Crystal, Space group, System, Method, Remark, Result, experimental value
LiAgIn2Se4, Aem2, -, r2SCAN, -, E − E(I-4 ordering) 40.48 meV/atom, -
silver indium selenide (AgInSe2), #84, [100] axis strained uniaxially by +1%, r2SCAN, -, volume per atom 33.8 Å3/atom, unstrained AgInSe2 (I-42d): volume = 27.00 Å³/atom (diffraction)
Co2MgSi, #225, -, r2SCAN, -, N(E) within ~0.2 eV of E_F 0.432 states/eV per atom; mean Fermi velocity ⟨v_F⟩ 2.838 10⁵ m/s, -
Si2GeC3, #8, +0.8% biaxial strain parallel to (100), HSE06, -, calculated band gap 2.56 eV, -
In3GaAs4, Amm2, +4.5% biaxial strain in the (001) plane, PET-MAD-S 1.6 (machine-learned potential), -, energy relative to the unstrained structure 30.68 meV/atom; avg. in-plane stress (+ = tension) 3.748 GPa, -
TiO2, P63/mmc, -, r2SCAN, -, m_e* 1.03 m_0, "TiO2 (anatase, I41/amd): electron mass = 1 m_e (approximate)"
CuCNTe, P63mc, -, PBEsol, -, optical constant n at 193 nm 1.651; optical constant k at λ = 193 nm 1.421; static refractive index n(0) averaged over directions 2.328, -
Sn3Zn5La2, #115, -, HSE06, -, N(E) within ~0.2 eV of E_F 0.195 states/eV per atom, -
Sn2CuBeAs4, #82, -, PBEsol, -, volume per atom 22.7 Å3/atom, -
Ni3IrZr3Si5, #160, -, PBEsol, -, N(E) within ~0.4 eV of E_F 0.477 states/eV per atom, -
La3Pd4Cu4, Immm, +1.5% uniaxial strain along [100], WC, -, N(E) within ~0.4 eV of E_F 0.453 states/eV per atom, -
Ni2Ir7, #162, in the unit cell of Co7Ni2, LDA, -, N(E) within ~0.2 eV of E_F 0.843 states/eV per atom, -
TaPbO3, #221, -, MS0, -, calculated band gap 0.00 eV, -
HgCdSSe, #156, -2.4% biaxial strain parallel to (0001), AM05, -, volume per atom 26.4 Å3/atom, -
AgKO2, #47, -2% biaxial strain parallel to (001), AM05, -, calculated direct band gap 1.013 eV, -
Cd2HgSSe2, #8, -, TASK, -, calculated band gap 1.32 eV, -
TlLi2AsS4, #121, -, HSE06, -, calculated direct band gap 2.488 eV; median optical transition energy 6.777 eV, -
Na2LaRuO6, Fm-3m, -, PBEsol, -, N(E) within ~0.2 eV of E_F 0.391 states/eV per atom, -
Zr2Al2Se3S3, #6, -, PBEsol, -, lowest zone-centre optic mode frequency (negative when imaginary) 92.60 cm^-1, -
Al2Cd3Sr, #191, -, MS-PBEl, -, N(E) within ~0.2 eV of E_F 0.344 states/eV per atom, -
Ti3AsO2, #164, -, HSE06, -, bulk modulus K 195 GPa, -
Ta4Hf4TeSe3, #107, -, r²SCAN+D3(BJ), -, N(E) within ~0.4 eV of E_F 0.545 states/eV per atom; Hill-averaged shear modulus G_H 49.09 GPa; Hill-averaged Young's modulus 118.6 GPa; elastic tensor component C11 259.4 GPa; elastic tensor component C13 31.90 GPa; elastic tensor component C33 53.97 GPa, -
Sn2Mn2Sm, #139, -, PET-OMat-S (machine-learned potential), -, enthalpy of formation -0.19 eV per atom, -
CClN, #59, pressure: 4.5 GPa, HSE06+D3, -, lowest zone-centre optic mode frequency (negative when imaginary) 95.97 cm^-1, -
Co2TaMg, #225, in the unit cell of MgZrCo2, LDA, -, net spin moment 0.17 μB per atom, -
LuHBrI, #156, -, rev-vdW-DF2, -, enthalpy of formation -1.50 eV per atom, -
Cu2GeSeS2, #9, -, LDA, doubtful: the gap is so narrow that the bands may be crossed or inverted, calculated direct band gap 0.051 eV, -
scandium arsenate (ScAsO4), #14, -, vdW-DF-cx, doubtful: it includes the strain energy of another functional's geometry, enthalpy of formation -2.19 eV per atom, -
silicon pyrophosphate (SiP2O7), #176, -, PBEsol, -, lowest zone-centre optic mode frequency (negative when imaginary) 94.71 cm^-1; direction-averaged optical dielectric constant 2.635; static refractive index n(0) averaged over directions 1.623; Δn (n_e − n_o) 0.002, -
Cu2NiIr, #12, -, PBEsol, -, enthalpy of formation 0.06 eV per atom, -
TaW2TiSi4, #25, -, BEEF-vdW, doubtful: it includes the strain energy of another functional's geometry, enthalpy of formation -0.19 eV per atom, -
VPd2, Immm, -2% biaxial strain in the (010) plane, HSE06, -, N(E) within ~0.2 eV of E_F 0.583 states/eV per atom; mean Fermi velocity ⟨v_F⟩ 5.740 10⁵ m/s; energy relative to the unstrained structure 7.920 meV/atom; avg. in-plane stress (+ = tension) -4.791 GPa, -